Calculated properties

InAl$_2$GaSe$_6$ (indium aluminum gallium selenide) in R3, No. 146 by MACE-MPA-0 (machine-learned potential) -> volume per atom 22.5 Å³ per atom
SrFeO2 in P4/mmm, spins ferromagnetic by DFT-LDA -> volume per atom 12.3 Å³ per atom; vs measured: SrFeO2 (P4/mmm): volume = 13.84 Å³/atom (diffraction)
BiRuAl$_2$O$_6$ (bismuth ruthenium aluminum oxide) in R3, No. 146 by AM05 -> volume per atom 10.5 Å³ per atom
Ga$_3$ScO$_6$ (gallium scandium oxide) in R3, No. 146 by DFT (PBEsol) -> volume per atom 10.2 Å³ per atom
ZrCoP (zirconium cobalt phosphide) in F$\bar{4}$3m, No. 216 by DFT (PBE) -> volume per atom 15.4 Å³ per atom
AlB2-type scandium diboride in P6/mmm, No. 191 by DFT (PBEsol) -> volume per atom 9.8 Å³ per atom; vs measured: volume = 10.08 Å³/atom (diffraction)
1T-platinum(IV) selenide in P$\bar{3}$m1, No. 164 by vdW-DF-C09 -> volume per atom 20.3 Å³ per atom; vs measured: volume = 20.18 Å³/atom (diffraction)
Cd$_2$SSe in P3m1, No. 156 by r2SCAN meta-GGA -> volume per atom 27.2 Å³ per atom
In3AlSb4 in Cm by r2SCAN meta-GGA -> volume per atom 33.7 Å³ per atom
ZrVC$_2$ (zirconium vanadium carbide) in R$\bar{3}$m, No. 166, uniaxial strain ε = -3.6% along [11$\bar{2}$0] by DFT (PBE) -> volume per atom 10.7 Å³ per atom
HfMo2 in Fd-3m, +1% uniaxial strain along [110] by SevenNet-0 (machine-learned potential) -> volume per atom 18.2 Å³ per atom; vs measured: unstrained HfMo2 (Fd-3m): volume = 18.13 Å³/atom (diffraction)
Mn$_4$SeTe$_3$ in P4mm, No. 99, -0.5% (001) biaxial strain by rev-vdW-DF2 -> volume per atom 24.7 Å³ per atom
SnGe$_3$O$_4$ in Cmmm, No. 65 by MACE-MPA-0 (machine-learned potential) -> volume per atom 14.5 Å³ per atom
rutile hafnium dioxide in P4$_2$/mnm, No. 136, uniaxial strain ε = -2% along [100] by DFT (PBEsol) -> volume per atom 12.3 Å³ per atom; vs measured: unstrained HfO2 (P21/c): volume = 11.53 Å³/atom (diffraction)
PtCuAl$_4$ intermetallic in P4/mmm, No. 123 by r2SCAN meta-GGA -> volume per atom 16.7 Å³ per atom
hafnium zirconate in P2$_1$2$_1$2, No. 18 by RPBE -> volume per atom 12.9 Å³ per atom